According to r2SCAN+SOC, Se replacing N (SeN) (site 2 of 2) in β-Ta<sub>2</sub>N (1 in 9) has a substitution energy of 5.52 eV.

At the hybrid DFT (HSE06) level, monoclinic Mn1 Pd6 Pt2 (space group #12) (remark: not the ground state) shows a calculated bandgap of 0.00 eV.

At the PET-OMat-S (machine-learned potential) level, the (10-10) face of trigonal La3 S1 Sb2 (space group #164) (7.7 Å film) shows a specific surface energy of 1.01 J m⁻².

At the DFT (LDA) level, rhombohedral Hf3 N1 (space group #167) shows a density of states within about 0.2 eV of the Fermi energy of 0.719 states/eV per atom.

According to AM05, a neutral Ta vacancy (site 3 of 3) in Ta3Mo (space group P-1) (32-atom cell) has a density of states within about 0.4 eV of the Fermi energy of 1.007 states/eV per atom.

According to DFT (r2SCAN), tetragonal Ca1 S3 Sn2 (space group #139) has an enthalpy of formation of -1.09 eV/atom.

At the rVV10 level, trigonal H2 O6 P2 Zr1 (space group #147) shows a calculated bandgap of 4.49 eV.

According to DFT (r2SCAN), P replacing C (PC) in tetragonal C1 Co1 La2 Mg1 (space group #123) (1 in 6) has a substitution energy of -1.68 eV.

According to DFT (r2SCAN), a neutral Si-on-Ni antisite (next to 3 Ge and 3 Ni) in Sr2Ni4GeSi (space group P-3m1) (32-atom cell, from the pure elements) has an energy of formation of 0.08 eV.

At the hybrid DFT (HSE06) level, a neutral Sr-on-Ba antisite (SrBa) in tetragonal Ba2 Sr1 Zn1 (space group #123) (32-atom cell, from the pure elements) (remark: doubtful: it includes the strain energy of another functional's geometry) shows an energy of formation of 0.04 eV.

According to HISS, hexagonal Al3 Cu1 Ni1 Pd1 Zr3 (space group #174) has a density of states within about 0.4 eV of the Fermi energy of 0.428 states/eV per atom.

According to hybrid DFT (HSE06), N replacing O (NO) (site 4 of 4) in triclinic Co1 Na4 O4 (space group #2) (1 in 16) (remark: not the ground state; doubtful: two programs disagree under PBEsol) has a calculated maximum bandgap in the neighbourhood of the Fermi energy of 2.387 eV and a M<sub>tot</sub> per cell of 19 μB.

According to DFT-PBEsol, monoclinic Ca1 Mg5 Se6 (space group #12) has a calculated bandgap of 2.14 eV.

According to DFT (r2SCAN), Sr replacing Ca (SrCa) in tetragonal C2 Ca1 Co1 Fe1 (space group #119) (1 in 5) has a density of states within about 0.4 eV of the Fermi energy of 0.407 states/eV per atom.

At the DFT-PBEsol level, a neutral vacancy on the S sublattice (VS) (site 3 of 3) in monoclinic Cd3 Hg3 S5 Te1 (space group #8) (36-atom cell, from the pure elements) shows an energy of formation of 1.96 eV.

According to DFT (r2SCAN), a (10-10)-oriented slab of In2 Mg1 Sc3 (about 9 Å thick ({211} on the underlying cubic axes), with Al for the outermost In) has a calculated bandgap of 0.00 eV.

According to DFT (r2SCAN), Pt replacing Ag (PtAg) (site 1 of 3) in orthorhombic Ag5 In3 (space group #65) (1 in 20) has a lattice constant a of 8.349 Å, a unit cell dimension b of 8.604 Å, a c-axis length of 4.263 Å, an average of the 12 shortest interatomic distances from the doping site of 2.944 Å and a relative change in volume per atom of -0.603 %.

According to LDA+U, a sheet of VOCl (space group Pmmn) (2 layers) has a max. atomic spin moment m<sub>s</sub> of 1.856 μB.

At the DFT (r2SCAN) level, monoclinic Ge6 S2 Se1 Sn4 Te7 (space group #6) (remark: doubtful: the gap is so narrow that the bands may be inverted) shows an electron band mass of 0.10 m_e.

According to DFT (r2SCAN), the neutral B interstitial (B<sub>i</sub>) in tetragonal Ga6 Sr1 (space group #123) (28-atom cell) has a density of states within about 0.4 eV of the Fermi energy of 0.289 states/eV per atom.

According to DFT (r2SCAN), triclinic Cd1 In1 Li1 Se2 Te1 (space group #1) has a V/N of 29.2 Å³/atom.

At the r2SCAN+SOC level, a neutral vacancy on the N sublattice (VN) in tetragonal N2 Pt1 Y2 (space group #139) (25-atom cell, from the pure elements) (remark: doubtful: it includes the strain energy of another functional's geometry) shows an energy of formation of 2.42 eV.

According to DFT-PBEsol, Li replacing Si (LiSi) in hexagonal Co3 Si1 (space group #194) (25% Li) (remark: doubtful: the cells may be in different spin or electronic states, so their differences needn't come from the stated change) has a density of states within about 0.4 eV of the Fermi energy of 1.259 states/eV per atom and a M<sub>tot</sub> per cell of 13.75 μB.

At the DFT-PBEsol level, tetragonal Cl2 Co2 O4 Sr3 (space group #139) shows a V/N of 15.3 Å³/atom.

At the TPSS level, tetragonal Br2 Cl4 Nb1 Rb2 (space group #139) (remark: doubtful: it includes the strain energy of another functional's geometry) shows an enthalpy of formation of -1.54 eV/atom.

At the MACE-MPA-0 (machine-learned potential) level, tetragonal Ag2 Cu5 (space group #139) shows a shear modulus (VRH average) of 30.92 GPa, a VRH Young's modulus of 84.85 GPa, a C11 of 154.0 GPa, a C12 of 70.79 GPa, a C13 of 106.4 GPa and a C33 of 118.5 GPa.

At the DFT (LDA) level, the (100) surface of ScAsTe (space group P4/nmm) (7.8 Å film) (remark: doubtful: it includes the strain energy of another functional's geometry) shows a specific surface energy of 1.09 J m⁻².

At the rVV10 level, a neutral Pt-on-Mg antisite (PtMg) in tetragonal Mg1 Pt2 W1 (space group #123) (32-atom cell) shows a density of states within about 0.4 eV of the Fermi energy of 0.485 states/eV per atom.

According to hybrid DFT (HSE06), the (11-20) face of hexagonal Ca1 O1 S1 Zn1 (space group #186) (3.7 Å film) has a calculated bandgap of 4.26 eV. When bulk Ca1 O1 S1 Zn1 (P63mc) is measured, the band gap is 4.27 eV (powder, diffuse reflectance).

At the r2SCAN+rVV10 level, Te replacing vanadium (Te<sub>V</sub>) in monoclinic Ca3 O8 V2 (space group #12) (1 in 8) shows a M<sub>tot</sub> per cell of 1 μB and a max. atomic spin moment m<sub>s</sub> of 0.309 μB.

At the hybrid DFT (HSE06) level, monoclinic Ir6 Mn1 Ti5 (space group #10) (remark: not the ground state; doubtful: it includes the strain energy of another functional's geometry) shows an enthalpy of formation of -0.97 eV/atom.

At the DFT (r2SCAN) level, tetragonal Au6 Cu1 Pd1 (space group #123) shows a density of states within about 0.4 eV of the Fermi energy of 0.296 states/eV per atom.